First-principles data

crystal	functional	density of states within about 0.4 eV of the Fermi energy [states/eV per atom]	near-EF spin polarization [%]	highest spin magnetic moment among all atomic sites [μB]	lab value
orthorhombic MnCoGe	v2-sregTM	0.446	-17.37	3.298	ordered moment 3.54 μB (for Mn, 1.2 K, neutron powder diffraction)